BeHg<sub>3</sub>TeS<sub>3</sub> in R3m, No. 160, -1.6% axial strain in the [1-100] direction / DFT-r2SCAN / atomic volume 25 Å³ per atom
In<sub>4</sub>Si<sub>3</sub>GeO<sub>14</sub> in R-3m, No. 166 / DFT-r2SCAN / atomic volume 10 Å³ per atom
CaV<sub>2</sub>O<sub>6</sub> in C2/m, No. 12, +1% axial strain in the [001] direction / rev-vdW-DF2 / atomic volume 14 Å³ per atom
Sn<sub>3</sub>S<sub>2</sub>Se<sub>4</sub> in P-3m1, No. 164, (0001) plane strained biaxially by +3% / DFT (LDA) (remark: doubtful: it relaxed to a cell whose proportions differ from the given one's by over 8%) / atomic volume 24 Å³ per atom
Nb<sub>6</sub>PtAl in Pm-3, No. 200 / r2SCAN+SOC / atomic volume 17 Å³ per atom
Mo<sub>2</sub>O<sub>2</sub>BrCl<sub>7</sub> in P1, No. 1 / r2SCAN+rVV10 / atomic volume 23 Å³ per atom
Ba4Pt2ZnCuSb4 in Imm2, -3% uniaxial strain along [001] / DFT-HSE06 / atomic volume 30 Å³ per atom
In<sub>3</sub>GaAlP<sub>5</sub> in Cm, No. 8 / TM / atomic volume 23 Å³ per atom
alpha-PtO<sub>2</sub> in P6<sub>3</sub>mc, No. 186 / DFT (LDA) / atomic volume 11 Å³ per atom
TaGa<sub>2</sub>Al in I-4m2, No. 119 / SCAN+rVV10 / atomic volume 15 Å³ per atom
PtCuAl<sub>2</sub> in Cmme, No. 67 / PET-MAD-S 1.6 (machine-learned potential) / atomic volume 14 Å³ per atom
TiTaW<sub>6</sub> in Amm2, No. 38 / DFT-HSE06 / atomic volume 16 Å³ per atom
Sr2Ir2InSi in P4mm / HSEsol+SOC / atomic volume 24 Å³ per atom
CuAgB<sub>2</sub>S<sub>4</sub> in I-4, No. 82, (100) plane strained biaxially by +2.4% / DFT (LDA) / atomic volume 15 Å³ per atom
B2 PdAl in Pm-3m, -1.2% biaxial strain in the (001) plane / DFT-PBEsol (remark: doubtful: the k-mesh, or the interpolation on it, may be too coarse) / atomic volume 14 Å³ per atom
beta-tin Ge in I4<sub>1</sub>/amd, No. 141 / DFT-r2SCAN / atomic volume 19 Å³ per atom; vs experimental value: Ge (Fd-3m): volume = 22.64 Å³/atom (298 K, diffraction)
Ta<sub>2</sub>W<sub>2</sub>Nb in I4mm, No. 107 / optB86b-vdW / atomic volume 17 Å³ per atom
NbNi<sub>5</sub> in P-62m, No. 189 / PET-OMat-S (machine-learned potential) / atomic volume 12 Å³ per atom
ZnSnAs<sub>2</sub> in R3m, No. 160 / PET-MAD-S 1.6 (machine-learned potential) / atomic volume 25 Å³ per atom; vs experimental value: ZnSnAs2 (I-42d): volume = 25.04 Å³/atom (diffraction)
Al<sub>2</sub>SSe<sub>2</sub> in Cc, No. 9 / DFT (LDA) / atomic volume 23 Å³ per atom
HfZrAl<sub>2</sub> in Amm2, No. 38 / DFT-PBEsol / atomic volume 19 Å³ per atom
TiV<sub>2</sub>Ru in F-43m, No. 216 / vdW-DF-cx / atomic volume 14 Å³ per atom
PtAgCu<sub>2</sub> in Fm-3m, No. 225 / DFT-r2SCAN / atomic volume 14 Å³ per atom
Rb<sub>2</sub>KPdF<sub>6</sub> in I4/m, No. 87 / PET-MAD-S 1.6 (machine-learned potential) / atomic volume 18 Å³ per atom